First-principles data

Ag4Ba2CuGe3 in #115 was studied in DFT (r2SCAN), where its mean atomic volume equals 22.7 Å³/atom. Within MEAM (force field), CuZr in #8 (-4.5% uniaxial strain parallel to [001]) is found to have a mean atomic volume of 17.0 Å³/atom. Ag2Se3Si in #36 was studied in SevenNet-0 (machine-learned potential), where its mean atomic volume equals 25.4 Å³/atom. As measured, unstrained ZnS (8-layer polytype, P63mc) has a volume of 19.71 Å³/atom (diffraction). Within hybrid DFT (HSE06), 6H-zinc monosulfide ((10-10) biaxial strain, ε = -2%) is found to have a mean atomic volume of 19.5 Å³/atom. When unstrained Pd3Ti (Pm-3m) is measured, the volume is 13.94 Å³/atom (diffraction). L12 Pd3Ti in #221 (-2.4% uniaxial strain parallel to [111]) was studied in MACE-MPA-0 (machine-learned potential), where its mean atomic volume equals 15.0 Å³/atom. Within DFT (PBEsol), GaLaPt2 in #194 is found to have a mean atomic volume of 20.1 Å³/atom. Ag2Br2HgI2 in #1 was studied in optB88-vdW, where its mean atomic volume equals 35.1 Å³/atom. Within BEEF-vdW, Co5Fe2Ni in #139 (-3% uniaxial strain parallel to [001]) is found to have a mean atomic volume of 11.2 Å³/atom. Measurements on AlN (P63mc) at ambient pressure find a volume of 10.43 Å³/atom (diffraction). Within SevenNet-0 (machine-learned potential), cubic aluminium nitride in #216 (P = 3 GPa) is found to have a mean atomic volume of 10.5 Å³/atom. Within PET-OMat-S (machine-learned potential), Ge2NiPdSi2Zr4 in #8 is found to have a mean atomic volume of 17.1 Å³/atom. In the lab, GeIrNb (Pnma) shows a volume of 15.52 Å³/atom (diffraction). GeIrNb in #111 was studied in DFT (PBEsol), where its mean atomic volume equals 18.0 Å³/atom. Measurements on unstrained NiTi (P21/m) find a volume of 13.68 Å³/atom (diffraction). Within EAM (force field), NiTi in #157 (-2% uniaxial strain parallel to [0001]) (remark: doubtful) is found to have a mean atomic volume of 14.0 Å³/atom. Within DFT (PBEsol), Ge4Ir3La2Rh in #115 (P = 20 GPa) is found to have a mean atomic volume of 16.6 Å³/atom. Within PET-OMAD-S (machine-learned potential), Ni3PtSi4 in #36 is found to have a mean atomic volume of 12.7 Å³/atom. Ba3Ga2Ge2 in #71 was studied in OFR2, where its mean atomic volume equals 30.0 Å³/atom. Within PET-OMat-S (machine-learned potential), Ir5Sc4Y in #123 ((001) biaxial strain, ε = +2.4%) is found to have a mean atomic volume of 17.8 Å³/atom. CBrN in Pmmn (+0.8% biaxial strain in the (010) plane) was studied in r2SCAN+D3(BJ), where its mean atomic volume equals 22.0 Å³/atom. When PbS (Fm-3m) is measured, the volume is 26.06 Å³/atom (250 K, diffraction). PbS in Pm-3m was studied in PET-OMAD-S (machine-learned potential), where its mean atomic volume equals 23.0 Å³/atom. Within PET-MAD-S 1.6 (machine-learned potential), Ba2Au2HfS5 in C2/m is found to have a mean atomic volume of 24.3 Å³/atom. SnSb2O6 in C2/c (-0.8% biaxial strain in the (001) plane) was studied in DFT (r2SCAN), where its mean atomic volume equals 12.6 Å³/atom. Measurements on C3H6N10O3 (P1) at ambient pressure find a volume of 9.53 Å³/atom (296 K, diffraction). C3H6N10O3 in #1 (P = 2 GPa) was studied in r2SCAN+D3(BJ), where its mean atomic volume equals 8.5 Å³/atom. Within DFT (r2SCAN), Mo2Pt2Ta3Ti in #107 is found to have a mean atomic volume of 16.4 Å³/atom. Within rev-vdW-DF2, C2PbSi in #160 is found to have a mean atomic volume of 14.9 Å³/atom. Within DFT (LDA), AsFeNi5 in #123 is found to have a mean atomic volume of 11.3 Å³/atom.